DFT results

When Pd2 Si1 in I4/mmm is calculated with TPSS, the V/N is 15.3 Å³/atom. When Pd2 Si1 (P-62m) is measured, the volume is 13.94 Å³/atom (diffraction).
When Br1 I2 La1 in Cmcm is calculated with optB88-vdW, the theoretical bandgap is 2.27 eV.
When Cr3 Si1 in Fm-3m is calculated with optB88-vdW (remark: doubtful), the V/N is 11.6 Å³/atom. When Cr3 Si1 (Pm-3n) is measured, the volume is 11.81 Å³/atom (diffraction).
We ran PBEsol on Al2 S1 Se2 in Cc (remark: doubtful) and found that its directionally averaged hole effective mass (harmonic mean) is 0.750 m0.